With PBE, we obtain for Nb$_3$Mo$_3$Co$_7$ (R3m, No. 160) (+1% [0001] uniaxial strain) a volume of 13.2 A^3/atom.
With PBEsol, we obtain for rocksalt InN a bulk modulus K of 179 GPa. In the lab, InN (Fm-3m) shows a bulk modulus of 170 GPa.
With LAK, we obtain for NaCl-type MoN (fixed TiN cell) a density of states within about 0.2 eV of the Fermi energy of 0.729 states/eV per atom and a ⟨v$_F$⟩ of 6.706 10⁵ m/s.
With PBEsol, we obtain for BaAl$_2$ZrO$_6$ (R32, No. 155) a heat of formation of -3.03 eV per atom.
With PBEsol, we obtain for Sc$_2$Zr$_2$Al$_3$ (P6/mmm, No. 191) (fixed Sc$_2$Ta$_2$Al$_3$ cell) a density of states within about 0.2 eV of the Fermi energy of 0.755 states/eV per atom.
Calculations on an isolated sheet of AsSbI$_6$ with HSE06 yield a VBM depth below vacuum of 6.45 eV.
Calculations on Y$_2$Li$_2$MgSn (P-6m2, No. 187) with LDA yield a heat of formation of -0.30 eV per atom.
With PBEsol, we obtain for Ti$_2$GeO$_6$ (C222, No. 21) a minimum optical phonon frequency ω$_{min}$ at the Γ point (imaginary modes negative) of -35.94 cm⁻¹, an average ε$_∞$ of 3.234 and a long-wavelength index of refraction (isotropic average) of 1.798.